First-principles data

We ran SevenNet-l3i5 (machine-learned potential) on MgSc₂O₄ (space group No. 139) (remark: without LO-TO splitting) and found that its highest Γ-point phonon frequency is 871 cm-1. When GaN (space group No. 194) is calculated with DFT (LDA) (remark: without LO-TO splitting), the highest Γ-point phonon frequency is 617 cm-1. Experiment gives GaN (F-43m) a highest zone-centre phonon of 552 cm⁻¹.